Al2CrZn (I-4m2, No. 119), same cell size and shape as WZnAl2
functional: HSE06
calculated bandgap energy: 0.00 eV

Ni3SiZn3 (R-3m, No. 166)
functional: PBEsol
enthalpy of formation: -0.27 eV per atom

LaYS3 (Cmcm)
functional: mTASK
calculated bandgap energy: 2.17 eV
lab value: LaYS3 (P21/m): band gap 2.0 eV (at an unstated temperature)

GeSi2W3 (P4/mmm, No. 123)
functional: PET-MAD-S 1.6 (machine-learned potential)
C44: 136.2 GPa
ν_VRH: 0.346
speed of sound (longitudinal, polycrystalline): 5.065 km s⁻¹
polycrystalline shear wave velocity: 2.458 km s⁻¹
Debye temperature from elastic wave velocities: 338.8 K

S2Se2Sn3Te2 (P3m1, No. 156)
functional: r2SCAN+rVV10+SOC
volume: 27.2 Å^3/atom

Ge4HfLa4Zr3 (C2/m, No. 12)
functional: HSE06
density of electronic states g(E) within roughly 0.4 eV on either side of the Fermi level: 1.032 states/eV per atom
energy relative to the composition-weighted average of LaZrGe and LaHfGe in their I4/mmm forms: -0.137 meV atom⁻¹

I4Li2Pb (C2/m, No. 12)
functional: PET-MAD-S 1.6 (machine-learned potential)
volume: 38.1 Å^3/atom

HfNbSn (Fmm2)
functional: PBEsol
remark: doubtful: it relaxed to a cell whose proportions differ from the given one's by over 8%
calculated bandgap energy: 0.00 eV

Sc2InAl2N5 (C2/m), +2% biaxial strain in the (001) plane
functional: HSE06
calculated direct band gap: 3.158 eV

Cs3TaO2S2 (Imm2), at 1.5 GPa
functional: DSH
calculated bandgap energy: 5.76 eV

Ti4FeNi (P4/mmm)
functional: r²SCAN
a: 2.979 Å
unit-cell edge length c: 9.614 Å
density: 5.957 g cm⁻³
average nearest-neighbor distance: 2.581 Å

AgCIrSr2 (P4/mmm, No. 123)
functional: r2SCAN+SOC
density of electronic states g(E) within roughly 0.2 eV on either side of the Fermi level: 0.327 states/eV per atom

Mo2RhV (P4/mmm, No. 123)
functional: r²SCAN
basal-plane ρλ: 7.742 10⁻¹⁶ Ω m²
(ρλ)_c: 8.240 10⁻¹⁶ Ω m²

Zr2Cd (I4/mmm)
functional: r2SCAN+SOC
remark: doubtful: it includes the strain energy of another functional's geometry
enthalpy of formation: -0.14 eV per atom

In3LaNi (I-4m2, No. 119)
functional: LAK
density of electronic states g(E) within roughly 0.2 eV on either side of the Fermi level: 0.593 states/eV per atom

Cd3Nb (Pm-3m, No. 221), same cell size and shape as NbIr3
functional: r²SCAN
room-temperature resistivity: 5.5 uOhm cm

Zr2TaC3 (P-3m1)
functional: r²SCAN
density of electronic states g(E) within roughly 0.2 eV on either side of the Fermi level: 0.233 states/eV per atom

HfTiMn4 (F-43m)
functional: PET-OMat-S (machine-learned potential)
bulk elastic modulus: 173 GPa

Ca5Ge2O2Sr (I4/mmm, No. 139)
functional: r²SCAN
highest zone-center phonon frequency of the computed cell: 409.8 1/cm

SnZrSi2O7 (C2)
functional: PBEsol
volume: 12.8 Å^3/atom

AsNbSb2Ta2 (Amm2, No. 38)
functional: HSE06
volume: 19.6 Å^3/atom

CdHg3O4 (Pm, No. 6), +2% (010) biaxial strain, out-of-plane dimension fixed
functional: BEEF-vdW
strain-induced change in total energy: 4.836 meV atom⁻¹
mean in-plane normal stress in the tension-positive convention: 2.306 GPa

MoW (Amm2, No. 38)
functional: LAK
remark: doubtful
density of electronic states g(E) within roughly 0.2 eV on either side of the Fermi level: 0.413 states/eV per atom

Ni2TeY2 (P-6m2, No. 187)
functional: SevenNet-0 (machine-learned potential)
volume: 22.4 Å^3/atom